Computed values

Crystal; Symmetry; System; Functional; Remark; Result; measured
In3Al2GaSe6; -; sheet, +2.25% biaxial strain in its plane; PBE0@PBE; doubtful; ionization potential 6.90 eV; -
VS2; P63/mmc; -; LDA; doubtful: it includes the strain energy of another functional's geometry; formation energy -1.08 eV/atom; -
thortveitite-type Lu2Si2O7; -; (001) biaxial strain, ε∥ = +3%, ε⊥ = 0; optB88-vdW; -; electron effective mass 0.47 m_e; -
CaMgFeH6; F-43m; +0.75% biaxial strain parallel to (110); HSEsol; -; computed band gap 3.90 eV; -
beta-quartz GeO2; -; -; PBEsol; -; "lowest optical phonon at the zone centre (negative if imaginary) -109.8 cm⁻¹; mean electronic relative permittivity 2.776"; GeO2 (P42/mnm): electronic permittivity 4.1 (in the basal plane)
2H graphite (C); -; +3% biaxial strain parallel to (0001); LDA; doubtful; lowest optical phonon at the zone centre (negative if imaginary) 36.21 cm⁻¹; -
Ge; Pm-3m; at 10 gigapascals; WC+SOC; -; computed band gap 0.00 eV; -
BeSO4; I-4; -; TPSS; doubtful; hole mass (harmonic mean over directions) 6.964 m_e; -
CdHgZnTe3; P3m1; -; Stillinger-Weber (force field); -; "shear modulus (Hill average) 18.21 GPa; Young's modulus (Hill average) 48.34 GPa; elastic constant C11 77.04 GPa; elastic constant C12 35.75 GPa; elastic constant C13 31.15 GPa; elastic constant C33 70.72 GPa"; -
SrLaGaO4; I4mm; -0.5% biaxial strain in the (100) plane; PBE; -; computed smallest direct gap 3.616 eV; -
Janus SnSSe; -; -; PBE+D3(BJ); -; electron effective mass 0.32 m_e; -
AuBiS2; P3m1; -; r2SCAN; -; "density of states within about 0.2 eV of the Fermi level 0.247 states/eV per atom; mean Fermi velocity 5.245 10⁵ m/s"; -
ordered In0.8Ga0.2Sb0.6As0.4; Imm2; -; SCAN; doubtful: it includes the strain energy of another functional's geometry; formation energy -0.22 eV/atom; -
Ba2HfTiO6; Fm-3m; -; LAK; -; volume 13.9 Å³/atom; -
4H-ZnS; -; -; HSE06@PBE; -; computed band gap 3.45 eV; band gap 3.85 eV (4H)
TiMoN2; P-6m2; -; optB88-vdW; -; volume 9.8 Å³/atom; -
Li4AgF5; C2/m; +1.5% biaxial strain parallel to (001); PBEsol; doubtful; hole mass (harmonic mean over directions) 7.569 m_e; -
Ta2Mo2Co11Ni; Amm2; -0.75% biaxial strain in the (001) plane; PBEsol; -; "longest distance from Ta to its first shell of neighbours 2.547 Å; strain normal to the (001) plane 0.592 %"; -
Ru5Rh; Pmm2; -1% biaxial strain parallel to (001); PBE; -; "lattice constant a 2.695 Å; lattice constant b 12.76 Å; lattice constant c 4.749 Å; density 12.37 g/cm³; mean distance to the nearest neighbour 2.634 Å; shortest distance from Ru to its first shell of neighbours 2.622 Å"; -
Na3IrMn2O6; C2/m; -; r2SCAN; -; largest spin moment on one atom 4.200 μB; -
Au; -; -; PBEsol; -; "elastic constant C44 35.77 GPa; Poisson's ratio (Hill average) 0.435; longitudinal speed of sound in a polycrystal 3.296 km/s; transverse speed of sound in a polycrystal 1.119 km/s; elastic Debye temperature 147.4 K"; C44 42 GPa (cubic, single crystal, 296.5 K), Poisson's ratio 0.42 (hard drawn), longitudinal speed of sound 3.24 km/s (polycrystal, 295 K), transverse speed of sound 1190 m/s (fcc), Debye temperature 165 K (fcc, 0 K, calorimetric)
Mo5TiN6; P-3m1; -; r2SCAN+SOC; doubtful: it includes the strain energy of another functional's geometry; formation energy -0.48 eV/atom; -
Y3TlZnP4; P-43m; +1.6% biaxial strain parallel to (001); PET-OMAD-S (machine-learned potential); -; volume 29.4 Å³/atom; -
AgInS2; I-42d; using the AgInSe2 cell parameters; LDA; without LO-TO splitting; highest zone-center phonon 269 cm-1; -
beta-Hg2MoO4; -; under uniaxial strain of +2.4% in the [001] direction; rev-vdW-DF2; -; hole mass (harmonic mean over directions) 0.785 m_e; -
Ga2AlN3; R3; -1.2% biaxial strain parallel to (0001); HSE06@PBE; -; computed smallest direct gap 3.768 eV; Ga2AlN3 (alloy, P63mc): band gap 4.09 eV (film, photoluminescence peak)
CuAlS2; Pmn21; -; PBE; -; computed band gap 0.32 eV; CuAlS2 (chalcopyrite, I-42d): band gap 3.35 eV
ordered W0.5Mo0.5Te2; -; nanosheet, in-plane εxx = εyy = +0.8%; RPBE; doubtful: the k-points may have missed a band edge, or a crossing of bands; electron affinity 3.79 eV; -
ordered Cd0.5Zn0.5In2O4; F-43m; at 20 gigapascals; LDA; -; computed smallest direct gap 1.451 eV; -
hexagonal close-packed Ag; -; -; EAM (force field); -; "shear modulus (Hill average) 30.09 GPa; Young's modulus (Hill average) 82.39 GPa; elastic constant C11 152.6 GPa; elastic constant C12 92.89 GPa; elastic constant C13 68.86 GPa; elastic constant C33 178.0 GPa"; "Ag (Fm-3m): shear modulus 28 GPa (approximate); Ag (fcc, Fm-3m): Young's modulus 80 GPa (293 K)"
TlMnTiO4; Pnma; -; PBE+U; -; volume 14.3 Å³/atom; -
SrFeNO2; P4/mmm; at 5 GPa; PBEsol; -; "lattice constant a 3.887 Å; lattice constant c 3.527 Å; density 5.905 g/cm³; mean distance to the nearest neighbour 2.008 Å; shortest distance from O to its first shell of neighbours 1.943 Å; longest distance from O to its first shell of neighbours 1.943 Å"; -